Calculated properties

| Crystal | Space group | Functional | Result | measured |
|---|---|---|---|---|
| ZnScGaO₄ | Imma | MACE-MPA-0+D3(BJ) (machine-learned potential) | Hill-averaged shear modulus G_H 70.67 GPa; E_Hill 186.7 GPa; highest phonon frequency at q = 0 for the cell used in the calculation 640.6 1/cm; ΔE_mix vs. Fd-3m ZnGa₂O₄ and Fd-3m ZnSc₂O₄ 34.20 meV/atom; ν_H 0.321; polycrystalline longitudinal elastic wave velocity v_l 7.250 km s⁻¹ | - |
| A15 Ta₃Au | Pm-3n | SevenNet-0 (machine-learned potential) | Hill-averaged shear modulus G_H 40.76 GPa; E_Hill 114.6 GPa; elastic stiffness coefficient c11 285.5 GPa; elastic stiffness coefficient c12 160.3 GPa; elastic stiffness coefficient c44 30.38 GPa; ν_H 0.406 | - |
| γ-copper(I) chloride | - | GFN1-xTB (tight binding) | Hill-averaged shear modulus G_H 12.63 GPa; E_Hill 35.40 GPa; elastic stiffness coefficient c11 69.53 GPa; elastic stiffness coefficient c12 54.81 GPa; elastic stiffness coefficient c44 18.14 GPa; ν_H 0.401 | shear modulus = 8.9 GPa, Young's modulus = 24.8 GPa, C11 = 45.4 GPa (single crystal, 300 K), C12 = 36.3 GPa (single crystal, 300 K), C44 = 14.5 GPa (sphalerite, 300 K), Poisson's ratio = 0.396 (zincblende, Hill average from single-crystal stiffnesses, ultrasonic pulse) |
| VCoSi | F-43m | LDA | Hill-averaged shear modulus G_H 117.0 GPa; E_Hill 298.4 GPa; elastic stiffness coefficient c11 368.1 GPa; elastic stiffness coefficient c12 148.1 GPa | - |
| CuAlW₂O₈ | C2/c | PET-MAD-S 1.6 (machine-learned potential) | Hill-averaged shear modulus G_H 63.12 GPa; E_Hill 167.8 GPa; highest phonon frequency at q = 0 for the cell used in the calculation 848.5 1/cm; ν_H 0.330; polycrystalline longitudinal elastic wave velocity v_l 5.645 km s⁻¹; transverse sound velocity v_t of the polycrystalline aggregate 2.846 km s⁻¹ | - |
| CdIn₂SeS₃ | P1 | MACE-MPA-0+D3(BJ) (machine-learned potential) | Hill-averaged shear modulus G_H 17.81 GPa; E_Hill 46.00 GPa; highest phonon frequency at q = 0 for the cell used in the calculation 309.5 1/cm; ΔE_mix vs. I-4 CdIn₂Se₄ and I-4 CdIn₂S₄ 3.146 meV/atom; ν_H 0.291; polycrystalline longitudinal elastic wave velocity v_l 3.596 km s⁻¹ | - |
| Cd3SSeTe | Imm2 | Stillinger-Weber (force field) | Hill-averaged shear modulus G_H 27.72 GPa; E_Hill 70.27 GPa | - |
| La₂YSe₃ | Immm | PET-OMAD-S (machine-learned potential) | Hill-averaged shear modulus G_H 19.20 GPa; E_Hill 52.68 GPa; highest phonon frequency at q = 0 for the cell used in the calculation 186.8 1/cm; ΔE_mix vs. Fm-3m LaSe and Fm-3m YSe 12.03 meV/atom; ν_H 0.372; polycrystalline longitudinal elastic wave velocity v_l 3.807 km s⁻¹ | - |
| MgZn3I8 | P-3m1 | PET-MAD-S 1.6+D3(BJ) (machine-learned potential) | Hill-averaged shear modulus G_H 11.21 GPa; E_Hill 28.36 GPa; elastic stiffness coefficient c11 55.41 GPa; elastic stiffness coefficient c12 21.38 GPa; elastic stiffness coefficient c13 5.86 GPa; elastic stiffness coefficient c33 24.77 GPa | - |
| Zn5S2SeTe2 | Imm2 | GGA-PBE | Hill-averaged shear modulus G_H 26.31 GPa; E_Hill 68.11 GPa | - |
| Zn₆Te₄SSe | P-4m2 | PET-OMAD-S (machine-learned potential) | Hill-averaged shear modulus G_H 26.05 GPa; E_Hill 67.43 GPa; elastic stiffness coefficient c11 98.52 GPa; elastic stiffness coefficient c12 23.81 GPa; elastic stiffness coefficient c13 42.60 GPa; elastic stiffness coefficient c33 76.64 GPa | - |
| FePt₂Ni | Pmmm | EAM (force field) | Hill-averaged shear modulus G_H 55.10 GPa; E_Hill 152.1 GPa; ν_H 0.380; polycrystalline longitudinal elastic wave velocity v_l 4.161 km s⁻¹; transverse sound velocity v_t of the polycrystalline aggregate 1.829 km s⁻¹; θ_D from the mean sound velocity 263.3 K | - |